Calculated properties

When KLaRu2O6 [P4/mmm] (-1.2% uniaxial strain along [001]) is calculated with DFT-PBE, the mean transverse strain is 0.483 %. When wurtzite ZnSe is calculated with SevenNet-l3i5 (machine-learned potential), the energy of formation is -0.7 eV/atom. When ZnSe (F-43m) is measured, the formation enthalpy is -163.18 kJ/mol. We ran DFT-PBE on Ir5Co3Al8 [Pmmm] and found that its density of states within about 0.4 eV of the Fermi level is 0.242 states/eV per atom, its spin polarisation near the Fermi level is 24.78 % and its largest spin moment on one atom is 0.538 μB. We ran PBE+D3 on MgZnTe2 [P3m1] (-1.2% biaxial strain in the (0001) plane) and found that its theoretical smallest direct gap is 1.485 eV. When Ti2CN [Pmm2] is calculated with TPSS, the density of states within about 0.4 eV of the Fermi level is 0.306 states/eV per atom. We ran DFT (r2SCAN) on GaAl3Se6 [Cm] and found that its mean electron mass is 0.16 m_e. We ran DFT (r2SCAN) on TiC2O6 [C222] (remark: without LO-TO splitting) and found that its top optical phonon is 1247 cm-1. We ran WC on cubic SrNbO3 (-1% equibiaxial strain in (001)) and found that its density of states within about 0.2 eV of the Fermi level is 0.232 states/eV per atom, its energy relative to the unstrained cell is 3.227 meV/atom and its mean in-plane stress, positive in tension is -4.190 GPa. When δ2-MoN ([11-20]–[0001] shear strain: +4.5%) is calculated with DFT-PBEsol, the mean distance to the nearest neighbour is 2.119 Å, the shortest distance from N to its first shell of neighbours is 2.119 Å and the longest distance from N to its first shell of neighbours is 2.203 Å. We ran DFT-PBEsol on PtCu3 [Pm-3m] and found that its volume is 12 Å³/atom. When K3NbO8 [I-42m] (+1% biaxial strain in the (110) plane) is calculated with DFT-PBEsol, the energy relative to the unstrained cell is 0.139 meV/atom and the mean in-plane stress, positive in tension is 0.395 GPa. When ScAgI4 [P2/m] is calculated with hybrid DFT (HSE06), the theoretical smallest direct gap is 1.920 eV. When Cd4SSe2Te [P3m1] (+1% biaxial strain in the (0001) plane) is calculated with DFT-PBEsol, the volume is 29 Å³/atom. When CaNb2V2O11 [R-3m] is calculated with PBE+U, the net moment is 0.0 μB/atom. We ran Stillinger-Weber (force field) on Cd2Hg2Se3Te [Pm] ([100]–[001] shear strain: +4.5%) and found that its energy relative to the unstrained cell is 3.799 meV/atom and its shear stress is 0.916 GPa. We ran PBEsol+D3 on CdMg3O4 [Amm2] and found that its volume is 14 Å³/atom. When BaSrO2 [R-3m] (-3.6% equibiaxial strain in (11-20)) is calculated with PET-OMat-S (machine-learned potential), the volume is 19 Å³/atom. We ran MACE-MPA-0 (machine-learned potential) on CuAlO2 [P4mm] and found that its energy of formation is -1.5 eV/atom. We ran DFT-PBE on NbMoN2 [P-3m1] (+2% equibiaxial strain in (10-10)) and found that its density of states within about 0.2 eV of the Fermi level is 0.405 states/eV per atom and its mean Fermi velocity is 5.799 10⁵ m/s. We ran DFT-PBEsol on Pb2SnZr3O9 [P-3m1] (cell parameters taken from Pb2SnTi3O9) and found that its mean electron mass is 0.23 m_e. When CuAu-ordered Ga2PAs is calculated with PET-MAD-S 1.6 (machine-learned potential), the volume is 21 Å³/atom. We ran DFT-PBE on a sheet of WCrO6 (+2% biaxial strain in its plane) (remark: doubtful) and found that its electron affinity is 8.2 eV. When CuInS2 [P3m1] is calculated with DFT-PBE, the volume is 22 Å³/atom. Experiment gives CuInS2 (I-42d) a volume of 21.20 Å³/atom (diffraction). We ran GFN1-xTB (tight binding) on InGa3N3Sb [P3m1] (-1% biaxial strain in the (0001) plane) and found that its energy relative to the unstrained cell is 2.026 meV/atom and its mean in-plane stress, positive in tension is -2.213 GPa. We ran PBE+D3(BJ) on Hf3S4Se2 [P-3m1] (remark: without LO-TO splitting) and found that its top optical phonon is 326 cm-1. When ScIn2GaN4 [Cm] ((001)-plane biaxial strain: -1.5%, cell clamped out of plane) is calculated with hybrid DFT (HSE06), the theoretical band gap is 2.2 eV. When zincblende ZnTe (-2% equibiaxial strain in (110)) is calculated with SevenNet-l3i5 (machine-learned potential), the volume is 29 Å³/atom. As measured, unstrained ZnTe (F-43m) has a volume of 28.22 Å³/atom (diffraction). We ran GFN1-xTB (tight binding) on Si4CGe3 [Amm2] (uniaxially strained by -1.6% along [010]) and found that its volume is 20 Å³/atom. When beta-HgS [F-43m] is calculated with DFT (r2SCAN), the shear modulus (Hill average) is 14.66 GPa, the Young's modulus (Hill average) is 40.58 GPa, the energy relative to the P63mc (form 1) structure is -1.55 meV/atom, the Poisson's ratio (Hill average) is 0.384, the longitudinal speed of sound in a polycrystal is 3.247 km/s and the transverse speed of sound in a polycrystal is 1.409 km/s. In the lab, HgS (cinnabar, P3121) shows a longitudinal speed of sound of 2.4 km/s and a transverse speed of sound of 1.27 km/s. We ran MACE-MPA-0 (machine-learned potential) on ScN [Fm-3m] (cell parameters taken from TiN) (remark: without LO-TO splitting) and found that its top optical phonon is 450 cm-1. Experimentally, ScN (Fm-3m) has a highest zone-centre phonon of 340.7 cm⁻¹ (film, spectroscopic ellipsometry). We ran PBEsol+D3(BJ) on KF [Fm-3m] (+0.8% biaxial strain in the (001) plane) (remark: without LO-TO splitting) and found that its top optical phonon is 211 cm-1. Experiment gives unstrained KF (Fm-3m) a highest zone-centre phonon of 185.8 cm⁻¹. When PbLa2TiO6 [R-3] (at 1.5 GPa) is calculated with DFT-PBE, the volume is 15 Å³/atom.